First-principles data

| Formula | Symmetry | System | lab value | Method | Remark | Result |
|---|---|---|---|---|---|---|
| Zn3Cu2Os(100) surface | Cmmm | - | - | DFT-r2SCAN | - | vacuum work function 4.11 eV |
| Y(BH4)3 | Fm-3c | - | - | r2SCANh | - | total magnetic moment per atom 0.00 μ_B/atom |
| Cu3NiO5 | P-1 | - | - | r2SCAN+U | - | calculated E_gap 0.19 eV |
| Au3Ag4Ca3 | I4/mmm | - | - | DFT-r2SCAN | - | atomic volume 23.6 Å3/atom |
| Hf2MgO5(110) surface | Cmcm | - | - | DFT-r2SCAN | - | ionization potential (IP) 6.79 eV |
| RuCr2S5 | P-1 | - | - | r2SCAN+rVV10 | - | atomic volume 16.0 Å3/atom |
| GaMo3C2 | R-3m | - | - | DFT-r2SCAN | - | atomic volume 12.4 Å3/atom |
| Sr3Sc2O6 | Cmce | - | - | DFT-HSE06 | - | atomic volume 15.0 Å3/atom |
| GaAu3BaS4 | Pbca | - | - | DFT-r2SCAN | - | formation energy per atom -0.88 eV/atom |
| Heusler TiMnCo2 | Fm-3m | - | - | DFT-r2SCAN | - | atomic volume 12.5 Å3/atom |
| rock salt FeN | - | - | - | DFT-r2SCAN | - | largest atom-resolved magnetic moment 3.58 μB; magnetic polarization J 0.00 T; absolute spin polarisation at the Fermi level 0.00 %; magnetic energy difference ΔE = E_other − E_FM (lowest-energy other order) -62.4 meV per magnetic atom |
| Al3SbTe3 | R3m | - | - | DFT-r2SCAN | - | calculated E_gap 1.18 eV |
| Co3ZrGe3 | C2/m | - | - | DFT-r2SCAN | - | atomic volume 13.6 Å3/atom |
| ScNaGe2S6 | C2/c | - | - | G₀W₀@r2SCAN, before the exciton | - | one-shot GW bandgap before subtracting the exciton binding energy 3.02 eV |
| FeTi2N | P4/nmm | - | - | DFT-r2SCAN | the magnetic order is undecided | largest atom-resolved magnetic moment 2.52 μB; magnetic polarization J 0.05 T; absolute spin polarisation at the Fermi level 1 %; magnetic energy difference ΔE = E_other − E_FM (lowest-energy other order) -3 meV per magnetic atom |
| In2Zn3O4 | P-3m1 | - | - | DFT-r2SCAN | - | formation energy per atom -1.42 eV/atom |
| ZrBaS3 | Cmcm | - | - | DFT-r2SCAN | - | formation energy per atom -2.11 eV/atom |
| LiAsF6 | R-3 | - | - | diffusion Monte Carlo on cohesion (with LDA's fixed nodes, against r2SCAN+rVV10) | - | cohesive energy correction ΔE_coh from diffusion quantum Monte Carlo -0.01 eV/atom |
| V5Si4O13F2 | P1 | - | - | r2SCAN+rVV10 | - | formation energy per atom -2.85 eV/atom |
| Pt4Si | Cmmm | - | - | DFT-r2SCAN | - | total magnetic moment per atom 0.00 μ_B/atom |
| Ga6Fe6Mn | Immm | - | - | DFT-r2SCAN | - | mass density 7.52 g cm⁻³; cohesive energy (E_coh) 3.86 eV/atom; DOS at the Fermi level 0.327 per eV per atom |
| Zr3O(22-41) surface | P6/mmm | - | - | DFT-PBEsol | - | specific surface energy 1.86 J m⁻² |
| Nb2Hf4CrMnN6 | P4mm | - | - | DFT-r2SCAN | - | mass density 11.06 g cm⁻³; cohesive energy (E_coh) 6.68 eV/atom; DOS at the Fermi level 0.256 per eV per atom |
| NiGeWO6 | P4_2nm | - | - | r2SCAN+U | - | total magnetic moment per atom 0.00 μ_B/atom |
| Li4AsN3 | Ibca | - | - | DFT-r2SCAN | - | bulk modulus K 95 GPa |
| InI | Cmcm | - | volume 37.35 Å³/atom (diffraction) | HSEsol | - | atomic volume 35.3 Å3/atom |
| MnFe3B4 | Pm | double counting: fixed, bands: r2scan, kelvin: 600 | - | r2SCAN+DMFT at 600 K with a fixed double counting, paramagnetic | - | band gap of the paramagnetic state from DMFT 0.0 eV; largest equal-time local moment ⟨m_z²⟩^(1/2) from dynamical mean-field theory (DMFT) 2.18 μB |
| Hf6GaPb | Fm-3m | - | - | DFT-r2SCAN | - | total magnetic moment per atom 0.00 μ_B/atom |
| La13Gd3O23 | P3m1 | - | - | DFT-HSE06 | - | calculated direct gap E_g^dir 1.32 eV |
| SrBi2NiSe5 | P21/m | - | - | DFT-r2SCAN | - | mass density 6.22 g cm⁻³; signed distance to the hull of all other phases (positive above) 62 meV/atom; cohesive energy (E_coh) 3.41 eV/atom; DOS at the Fermi level 0.14 per eV per atom |
| Sr7Al2Cr2Ti4Si2O17 | I4/mmm | - | - | DFT-r2SCAN | - | bulk modulus K 133 GPa |
| Cu2BiNaF8 | I422 | double counting: following, bands: r2scan, kelvin: 600 | - | r2SCAN+DMFT at 600 K, paramagnetic | - | largest long-lived local moment along one axis in paramagnetic DMFT 0.94 μB; largest equal-time local moment ⟨m_z²⟩^(1/2) from dynamical mean-field theory (DMFT) 0.97 μB |